hexagonal boron nitride, under an applied pressure of 2 GPa by r²SCAN+rVV10 → lattice parameter a 2.498 Å, c lattice constant 6.214 Å, density 2.454 g/cm^3, average nearest-neighbour interatomic distance 1.442 Å, shortest B–neighbor distance in the first coordination shell 1.442 Å, distance from boron to the furthest atom in its first coordination sphere 1.442 Å; vs experiment: BN (hexagonal (B12), P63/mmc) at ambient pressure: a = 2.51, c = 6.7 Å; BN (hexagonal, P63/mmc) at ambient pressure: density 2.26 g/cm³ (polycrystal, pyrolytic BN, zero porosity)
CaFe2O4-type strontium indate, +1.2% uniaxial strain parallel to [001] by r²SCAN → lattice parameter a 9.812 Å, unit-cell parameter b 3.266 Å, c lattice constant 11.67 Å, density 6.772 g/cm^3, average nearest-neighbour interatomic distance 2.232 Å, shortest In–neighbor distance in the first coordination shell 2.162 Å; vs experiment: SrIn2O4 (Pnma): a = 9.809, b = 3.265, c = 11.449 Å (diffraction, on the paper's own axes)
ordered Sc2Se2.5S0.5 (Pm) by HSE → lattice parameter a 6.675 Å, unit-cell parameter b 3.842 Å, c lattice constant 9.755 Å, density 4.142 g/cm^3, average nearest-neighbour interatomic distance 2.612 Å, cell angle beta (conventional cell) 103.5 °
wurtzite gallium arsenide (P6_3mc) by r²SCAN → lattice parameter a 3.993 Å, c lattice constant 6.586 Å, density 5.281 g/cm^3, average nearest-neighbour interatomic distance 2.451 Å, mean interatomic distance between gallium and its 4 nearest neighbouring atoms 2.454 Å; vs experiment: a = 3.989, c = 6.564 Å (powder); GaAs (cubic, F-43m): density 5307 kg/m³ (single crystal)
Y3C (Immm) by GGA-PBEsol → lattice parameter a 3.547 Å, unit-cell parameter b 4.963 Å, c lattice constant 11.20 Å, density 4.695 g/cm^3, average nearest-neighbour interatomic distance 2.452 Å
ordered Ga0.5Al0.5P (P2/m) by r²SCAN → lattice parameter a 6.674 Å, unit-cell parameter b 3.855 Å, c lattice constant 6.834 Å, density 3.169 g/cm^3, average nearest-neighbour interatomic distance 2.300 Å, cell angle beta (conventional cell) 109.0 °
B1 aluminum nitride, -1.5% biaxial strain parallel to (111) by r²SCAN → lattice parameter a 3.997 Å, density 4.266 g/cm^3, average nearest-neighbour interatomic distance 1.998 Å, shortest Al–neighbor distance in the first coordination shell 1.998 Å, distance from aluminum to the furthest atom in its first coordination sphere 1.998 Å, strain along the (111) plane normal 0.217 %; vs experiment: unstrained AlN (hexagonal, P63mc): density 3.25 g/cm³ (293 K); unstrained AlN (rock salt (B1), Fm-3m): a = 4.043 Å
Al2NP (P3m1) by r²SCAN → lattice parameter a 3.481 Å, c lattice constant 11.41 Å, density 2.745 g/cm^3, average nearest-neighbour interatomic distance 2.038 Å, shortest Al–neighbor distance in the first coordination shell 1.866 Å, distance from aluminum to the furthest atom in its first coordination sphere 2.358 Å
kesterite-type CZTSe, +2% biaxial strain parallel to (001) by r²SCAN → lattice parameter a 5.813 Å, c lattice constant 11.10 Å, density 5.552 g/cm^3, average nearest-neighbour interatomic distance 2.454 Å, shortest Cu–neighbor distance in the first coordination shell 2.425 Å, distance from copper to the furthest atom in its first coordination sphere 2.433 Å; vs experiment: unstrained Cu2ZnSnSe4 (I-4): density 5.67 g/cm³; unstrained Cu2ZnSnSe4 (tetragonal, I-4): a = 5.694 Å
B2NP (P-4m2), under an applied pressure of 6 GPa by r²SCAN → lattice parameter a 2.877 Å, c lattice constant 4.106 Å, density 3.254 g/cm^3, average nearest-neighbour interatomic distance 1.722 Å, shortest B–neighbor distance in the first coordination shell 1.672 Å, distance from boron to the furthest atom in its first coordination sphere 1.874 Å
K2NiF4-type barium orthostannate, -1% uniaxial strain parallel to [001] by HSE → lattice parameter a 4.167 Å, c lattice constant 13.13 Å, density 6.662 g/cm^3, average nearest-neighbour interatomic distance 2.217 Å, shortest O–neighbor distance in the first coordination shell 2.050 Å, distance from oxygen to the furthest atom in its first coordination sphere 2.084 Å; vs experiment: Ba2SnO4 (I4/mmm): density 6.4 g/cm³ (nanostructure, experimental, nanocrystalline powder, hydrostatic in toluene); unstrained Ba2SnO4 (I4/mmm): a = 4.146, c = 13.29 Å (powder X-ray diffraction)
Rh3Co (Pm-3m) by r²SCAN → lattice parameter a 3.760 Å, density 11.49 g/cm^3, average nearest-neighbour interatomic distance 2.658 Å
HfTi2N2 (Immm), under an applied pressure of 5 GPa by r²SCAN → lattice parameter a 3.093 Å, unit-cell parameter b 4.083 Å, c lattice constant 9.522 Å, density 8.347 g/cm^3, average nearest-neighbour interatomic distance 2.083 Å, shortest Ti–neighbor distance in the first coordination shell 2.052 Å
hafnium trisulfide (HfS3) (P2_1/m) by HSE06+D3 → lattice parameter a 5.079 Å, unit-cell parameter b 3.577 Å, c lattice constant 9.121 Å, density 5.545 g/cm^3, average nearest-neighbour interatomic distance 2.313 Å, cell angle beta (conventional cell) 96.87 °; vs experiment: a = 5.114, b = 3.608, c = 8.974 Å (monoclinic ZrSe3-type, powder XRD, on the paper's own axes), density 5.7 g/cm³
ordered Ga0.5Al0.5N (P4/nmm), under an applied pressure of 5 GPa by r²SCAN → lattice parameter a 2.903 Å, c lattice constant 8.234 Å, density 5.967 g/cm^3, average nearest-neighbour interatomic distance 2.014 Å, shortest Al–neighbor distance in the first coordination shell 1.983 Å, distance from aluminum to the furthest atom in its first coordination sphere 2.053 Å
zinc-blende indium antimonide (F-43m), +1.5% biaxial strain parallel to (111) by r²SCAN → lattice parameter a 6.603 Å, density 5.460 g/cm^3, average nearest-neighbour interatomic distance 2.843 Å, shortest Sb–neighbor distance in the first coordination shell 2.843 Å, distance from antimony to the furthest atom in its first coordination sphere 2.865 Å, strain along the (111) plane normal -0.863 %; vs experiment: unstrained InSb (F-43m): density 5.775 g/cm³ (298 K); unstrained InSb (zincblende, F-43m): a = 6.478 Å